First-principles data

| Formula | Space group | System | Functional | Calculated electronic band gap [eV] | expt. |
|---|---|---|---|---|---|
| Na2Al2Po3Te | #42 | - | DFT (LDA) | 0.81 | - |
| zincblende Si0.5Ge0.5 | #216 | (110)-plane biaxial strain: +2.4%, cell clamped out of plane | GFN1-xTB (tight binding) | 0.35 | Si0.5Ge0.5 (alloy, amorphous): optical gap = 1.43 eV (film, hydrogenated a-Si,Ge:H, about 50 at.% Ge, magnetron sputtered, Tauc plot) |
| ScTaO4 | #15 | keeping the YTaO4 lattice | HSE03 | 4.91 | - |
| Ru2RhNi | #10 | - | hybrid DFT (HSE06) | 0.00 | - |
| SrPb2O2I2 | #12 | ε_biax = +3% in the (001) plane | rVV10 | 2.19 | - |
| rhombohedral KNbO3 | R3m | +4.5% uniaxial strain along [11-20] | DFT (r2SCAN) | 2.74 | - |
| corundum-type In2O3 | #167 | - | DFT (r2SCAN) | 1.80 | optical gap = 3.7 eV (corundum (α)) |
| W2VS3Se3 | Cm | - | HSE06+D3(BJ) | 0.00 | - |
| Ta2Ru | #123 | - | HSE12 | 0.00 | - |
| MAX-phase Ti2CGe | - | (10-10)-plane biaxial strain: +1.5%, cell clamped out of plane | hybrid DFT (HSE06) | 0.00 | unstrained Ti2CGe (P63/mmc): band gap = 0 eV (a metal, no gap) |
| wurtzite BeS | - | ε_biax = +0.75% in the (11-20) plane | SCAN0 | 5.53 | unstrained BeS (F-43m): band gap = 5.5 eV |
| Ti4Pt4Ge3Si | Pmm2 | - | r2SCAN+rVV10 | 1.09 | - |
| ordered Mg0.5Zn0.5KH3 | #225 | - | B3LYP | 1.96 | - |
| Al5P2As2Sb | R3m | - | vdW-DF3-opt2 | 0.42 | - |
| Ca4Cd2SbAsBi2 | Cm | - | RS-DDH | 0.66 | - |
| GeTe2 | #152 | - | B1WC | 0.85 | GeTe2 (cubic): optical gap = 0.7 eV (film, annealed at 200 °C, crystallised, some Te-Te bonds, Tauc plot) |
| Hg3ZnSTe3 | R3m | - | r2SCAN0 | 1.33 | - |
| ordered YSc0.5In0.5N2 | #47 | under 2.5 GPa pressure | hybrid DFT (HSE06) | 1.76 | - |
| Au3Zn2Al | Cmmm | at 7.5 GPa | r2SCAN+SOC | 0.00 | - |
| 10H-ZnS | P63mc | - | DD-r2SCANH | 3.98 | ZnS (β (cubic)): band gap = 3.6 eV (direct) |
| MoGe | P213 | - | PBEsol+DMFT | 0.00 | - |
| Sr2ScO3Cl | P4/nmm | - | LMBJ | 5.40 | - |
| YGaAl3N5 | Imm2 | - | hybrid DFT (HSE06) | 3.22 | - |
| LiTaOsPb | F-43m | - | Hartree-Fock | 6.08 | - |